DFT (PBEsol) gives AsCdCs₂H (space group P2₁/m) a volume of 33.2 Å³/atom. DFT (PBEsol) gives chalcopyrite AgAlSe₂ (space group I4̄2d) a volume of 24.1 Å³/atom. When AgAlSe2 (I-42d) is measured, the volume is 23.83 Å³/atom (diffraction). PET-OMAD-S+D3(BJ) (machine-learned potential) predicts that ordered WSe₁.₂₅S₀.₇₅ (space group Cm) (+1.5% uniaxial strain along [010]) has a volume of 18.2 Å³/atom. r²SCAN+rVV10 predicts that Al₅NiRu₄ (space group C2/m) (-3% uniaxial strain along [010]) has a volume of 12.7 Å³/atom. r²SCAN+D3(BJ) predicts that C₁₆H₁₁BrO (space group P1) has a volume of 10.2 Å³/atom. DFT (PBEsol) predicts that Co₈Ir (space group I4/mmm) (at 4 GPa) has a volume of 10.7 Å³/atom. DFT (PBEsol) gives LiCuAg2Cl4 (space group Amm2) a volume of 22.1 Å³/atom. HSEsol gives NiOs₂PdSn₄Ta₄ (space group I4̄) a volume of 18.9 Å³/atom. r2SCAN meta-GGA predicts that ordered In₀.₇₅Ga₀.₂₅Bi (space group R3̄m) has a volume of 29.5 Å³/atom. DFT (PBEsol) gives Hf₂Ir₃Ru₃Sc₃Zr (space group Imm2) (-0.75% biaxial strain in the (010) plane) a volume of 16.3 Å³/atom. DFT (PBEsol) gives CdGe₄Mg₂O₇ (space group R3m) a volume of 15.3 Å³/atom. EAM (force field) gives Cu3FePdNi3 (space group P4mm) a volume of 11.9 Å³/atom. r2SCAN meta-GGA predicts that Al₅Cr₂V₂ (space group Immm) (+2% biaxial strain in the (001) plane) has a volume of 15.4 Å³/atom. HSE06 hybrid DFT gives CsRbOsO4 (space group I-4) (I-4 order with 100% unlike pairs) a volume of 27.8 Å³/atom. r2SCAN meta-GGA gives AuPd₉Sn₂ (space group P4/mmm) a volume of 15.9 Å³/atom. DFT (PBEsol) gives Ba2Ag4CuGe3 (space group P-4m2) (+1% biaxial strain in the (001) plane) a volume of 22.1 Å³/atom. r2SCAN meta-GGA predicts that ordered Ta₀.₅Nb₀.₅W (space group Pmmm) (-1.5% biaxial strain in the (001) plane) has a volume of 16.6 Å³/atom. r²SCAN+rVV10 predicts that AlB5N5Sb (space group P-6m2) has a volume of 13.8 Å³/atom. revTPSS predicts that K2NiF4-type Ca₂GeO₄ (-0.75% biaxial strain in the (001) plane) has a volume of 11.7 Å³/atom. Measurements on unstrained Ca2GeO4 (Pnma) find a volume of 14.46 Å³/atom (295 K, diffraction). r²SCAN+rVV10 gives Bi₂ScSe₄ (space group R3̄m) a volume of 26.4 Å³/atom. r²SCAN+SOC predicts that BaSnS3 (space group Cmcm) has a volume of 24.8 Å³/atom. r2SCAN meta-GGA predicts that F₃V (space group Pm3̄m) (spins parallel) has a volume of 14.2 Å³/atom. Experimentally, F3V (R-3c) has a volume of 12.95 Å³/atom (diffraction). DFT (PBEsol) gives CoRu₇ (space group Fm3̄m) (+0.8% biaxial strain in the (001) plane) a volume of 13.1 Å³/atom. HSE06 hybrid DFT gives TiNbRh2Cu (space group Ama2) a volume of 15.5 Å³/atom.